First-principles data

crystal & space group & system & lab value & functional & remark & result \\
\hline
LiBF4 & Cmcm & - & - & DD-RSH-CAM & - & computed energy band gap 16.47 eV \\
InGaS2Te & Cc & - & - & hybrid DFT (HSE06) & - & volume per atom 29.2 Å^3/atom \\
Zn5AgSi & P4/mmm & - & - & HISS & - & near-Fermi-level density of states (DOS, window half-width ≈ 0.2 eV) 0.180 states/eV per atom \\
KBa2ReO6 & Fm-3m & - & - & hybrid DFT (HSE06) & - & E_form -2.15 eV atom⁻¹ \\
MnNb2O6 & C2/m & - & - & r²SCAN50 & - & maximum spin magnetic moment on a single atom 4.674 μ_B \\
NaBaYWO6 & F-43m & - & - & MACE-MPA-0 (machine-learned potential) & - & min. optical phonon freq. at Γ (imag. as negative) -86.97 cm^-1 \\
YIn4P5 & I-4m2 & - & - & hybrid DFT (HSE06) & - & volume per atom 26.8 Å^3/atom \\
rutile TaO2 & P42/mnm & - & - & vdW-DF-cx & doubtful; without LO-TO splitting & ω_max(Γ) 679 cm^-1 \\
MgTl2SiSe4 & I-42m & -1% biaxial strain in the (001) plane & - & CAM-B3LYP & - & computed minimum direct band gap 3.512 eV \\
CIN & R3m & at 4 GPa & CIN (R3m) at ambient pressure: highest zone-centre phonon = 2172 cm⁻¹ (78 K, Raman) & PET-MAD-S 1.6+D3(BJ) (machine-learned potential) & without LO-TO splitting & ω_max(Γ) 2166 cm^-1 \\
Ba2BiSbO6 & C2/m & - & - & DFT-LDA & doubtful: it includes the strain energy of another functional's geometry & enthalpy of mixing ΔH_mix from the P-1 end members BaBiO3 and BaSbO3 -123.6 meV atom⁻¹ \\
Li2ZnF4 & I4/mmm & - & - & DFT (PBEsol) & - & min. optical phonon freq. at Γ (imag. as negative) -231.0 cm^-1; average electronic part of the relative permittivity 2.149; directionally averaged long-wavelength refractive index 1.466; double refraction (ne − no) -0.033 \\
Mg3TiAg4 & P4/mmm & - & - & hybrid DFT (HSE06) & - & volume per atom 18.1 Å^3/atom \\
ordered Ga0.5Al2.5N2P & P3m1 & - & - & DFT (PBEsol) & - & incompressibility 138 GPa \\
Ti3Se5Te & P3m1 & on the lattice of Zr3Se5Te & - & vdW-DF-cx & - & computed energy band gap 0.00 eV \\
NaHS & C2 & - & NaHS (R-3m): density = 1.79 g/cm³ (298 K) & DFT (PBEsol) & - & a-axis length 5.919 angstrom; length of lattice vector b 6.013 angstrom; lattice constant c 7.335 angstrom; density ρ 1.427 g/cm^3; average nearest-neighbor distance 1.839 angstrom; angle β between the conventional lattice vectors a and c 91.08 degrees \\
La2AgC & R-3m & - & - & DFT (PBEsol) & - & E_form -0.07 eV atom⁻¹ \\
Mn2CdSi & P4/mmm & - & - & optPBE-vdW & - & near-Fermi-level density of states (DOS, window half-width ≈ 0.2 eV) 0.635 states/eV per atom; ⟨vF⟩ 3.382 10⁵ m/s; spin polarization near the Fermi level -43.44 %; maximum spin magnetic moment on a single atom 2.354 μ_B \\
Cu2CaGeTe4 & I-42m & -0.8% biaxial strain in the (100) plane & - & hybrid DFT (HSE06) & without LO-TO splitting & ω_max(Γ) 238 cm^-1 \\
Ge13C & I-4m2 & +2% biaxial strain in the (001) plane, other dimensions held & - & PET-OMAD-S (machine-learned potential) & - & min. optical phonon freq. at Γ (imag. as negative) 46.71 cm^-1 \\
HgTe & P42/mnm & - & - & optPBE-vdW & - & min. optical phonon freq. at Γ (imag. as negative) -26.16 cm^-1 \\
In5GaP5As & P3m1 & -1% biaxial strain in the (11-20) plane & - & PET-OMat-S (machine-learned potential) & - & total energy per atom referenced to zero strain 1.911 meV atom⁻¹; average in-plane stress (tensile positive) -1.197 GPa \\
BiSbAlS4Br & Cm & -0.8% biaxial strain in the (001) plane & - & MACE-MPA-0+D3(BJ) (machine-learned potential) & - & volume per atom 23.2 Å^3/atom \\
SrPbP & P4/nmm & at 4.5 GPa & - & hybrid DFT (HSE06) & - & computed energy band gap 0.00 eV \\
ordered AlAs0.8Sb0.2 & R3m & on the lattice of Ga5As4Sb & - & PET-OMAD-S (machine-learned potential) & - & min. optical phonon freq. at Γ (imag. as negative) 41.97 cm^-1 \\
ordered Zr1.5Ti0.5ZnN & Pm & - & - & DFT (PBEsol) & - & E_form -1.08 eV atom⁻¹ \\
ordered Hf0.5Ti0.5SeTe & P3m1 & -1% biaxial strain in the (0001) plane & - & r²SCAN+rVV10 & - & volume per atom 26.2 Å^3/atom \\
9R-ZnS & - & - & ZnS (F-43m): highest zone-centre phonon = 277 cm⁻¹ (Raman scattering at room temperature) & DFT (r2SCAN) & without LO-TO splitting & ω_max(Γ) 339 cm^-1 \\
SrTa2S5O & Cm & -1% uniaxial strain along [001] & - & DFT (r2SCAN) & - & longest S bond length in the first coordination shell 2.508 angstrom; mean transverse strain ε_trans 0.242 % \\
ordered Cd0.5Zn0.5S0.75Te0.25 & R3m & -3% biaxial strain in the (0001) plane, other dimensions held & - & r²SCAN+D4 & - & total energy per atom referenced to zero strain 19.18 meV atom⁻¹; average in-plane stress (tensile positive) -4.517 GPa \\
trigonal Li2ZrF6 & - & - & volume = 11.12 Å³/atom (diffraction) & MS0 & - & volume per atom 10.9 Å^3/atom \\
Ga2B2As3Sb & R3m & - & - & DFT (PBEsol) & - & incompressibility 87 GPa \\